Simulation summary

crystal  symmetry  case  method  remark  result  expt.
ordered Al₀.₂₅Ga₀.₇₅P  No. 215  +3% (001) biaxial strain  GLLB-SC  -  calculated band gap 2.0 eV  -
GaInLu₂Se₆  No. 187  at p = 6 GPa  HSE03  doubtful: the step to a band edge, which was taken from another method's bands, may not hold here  calculated band gap 0.0 eV  -
NbMo  Cmmm  -3% biaxial strain in the (001) plane, other dimensions held  LDA  -  mean distance to the nearest neighbour 2.677 Å; shortest distance from Nb to its first shell of neighbours 2.677 Å; longest distance from Nb to its first shell of neighbours 2.712 Å  -
lithium niobate  No. 127  -  MS2  -  calculated band gap 1.9 eV  LiNbO3 (trigonal, R3c): band gap 4.2 eV (single crystal)
SbSi  No. 187  -  PBEsol  -  density of states within about 0.2 eV of the Fermi level 0.501 states/eV per atom; mean Fermi velocity 12.84 10⁵ m/s  -
siderite (iron carbonate)  No. 167  -  PBE  -  volume 10 Å³/atom  volume 9.75 Å³/atom (diffraction)
GeGaSbTe4  -  sheet  HSE06  doubtful  ionization energy 5.3 eV  -
ordered Cd₀.₅Zn₀.₅Te  No. 115  -2% (001) biaxial strain  PW91  -  calculated band gap 0.7 eV  -
Hg2ZnS3  C2  -  PBE  -  volume 25 Å³/atom  -
AlCCrTi  No. 156  at p = 4 GPa  SevenNet-l3i5 (machine-learned potential)  -  volume 12 Å³/atom  -
CoFe₆  No. 12  uniaxial [001] strain of -1%  PET-OMat-S (machine-learned potential)  -  volume 11 Å³/atom  -
Nb2Mo2Ge3Si5  Amm2  -  MACE-MPA-0 (machine-learned potential)  -  shear modulus (Hill average) 131.2 GPa; Young's modulus (Hill average) 318.6 GPa; Poisson's ratio (Hill average) 0.214; longitudinal speed of sound in a polycrystal 7.205 km/s; transverse speed of sound in a polycrystal 4.345 km/s; elastic Debye temperature 584.5 K  -
C₂K₂Pt  No. 164  uniaxial [112̄0] strain of +2%  r²SCAN  doubtful  hole mass (harmonic mean over directions) 0.474 m_e  -
AgTi₃  No. 221  -  PBEsol  -  elastic constant C44 16.99 GPa; Poisson's ratio (Hill average) 0.427; longitudinal speed of sound in a polycrystal 4.886 km/s; transverse speed of sound in a polycrystal 1.742 km/s; elastic Debye temperature 231.7 K  -
LiO₆RbTa₂  No. 38  -2% (001) biaxial strain  HSE06@PBE  -  calculated smallest direct gap 4.918 eV  -
CrAsSe4  -  sheet, -1.5% biaxial strain in its plane  HSEsol  -  calculated band gap 0.0 eV  -